DFT results

Compound	Space group	Theory	Debye temp. [K]	experimental value
La3Te4	I-43d	HSE06+D3	223	Debye temperature = 205 K (calorimetric, low-temperature heat capacity)